| compound | symmetry | system | method | remark | result | expt. |
|---|---|---|---|---|---|---|
| La3As2O | Immm | - | HISS | - | computed band gap 0.00 eV | - |
| Mo2 N3 Ta1 | R32 | - | HSE06 | - | volume 10.1 Å³/atom | - |
| Ba1 Ca1 S3 Sr1 | C2/m | - | PBEsol | - | longitudinal speed of sound in a polycrystal 5.031 km/s; transverse speed of sound in a polycrystal 2.908 km/s; elastic Debye temperature 321.0 K | - |
| Cd1 Sn1 Te4 Zn2 | I-4 | - | GW (G₀W₀@PBEsol) | - | computed band gap 0.83 eV | - |
| Ge1 Si8 Sn1 | R3m | - | HSE12 | - | computed band gap 0.68 eV | - |
| SrLiSi | P63/mmc | - | r2SCAN-L | - | energy of formation -0.26 eV/atom | - |
| dilithium oxide | Fm-3m | +1.5% [001] uniaxial strain | PET-OMAD-S (machine-learned potential) | without LO-TO splitting | top optical phonon 536 cm-1 | unstrained Li2O (antifluorite, Fm-3m): highest zone-centre phonon 520 cm⁻¹ (powder, Raman spectroscopy) |
| C3 Ge2 Si3 Sn4 | Cm | - | PET-OMat-S (machine-learned potential) | - | shear modulus (Hill average) 43.06 GPa; Young's modulus (Hill average) 108.6 GPa; highest zone-centre vibration of the computed cell 562.5 cm⁻¹; energy of mixing from Ge2SiC and Sn2SiC in the P3m1 structure 7.392 meV/atom; Poisson's ratio (Hill average) 0.261; Vickers hardness (empirical estimate) 6.502 GPa | - |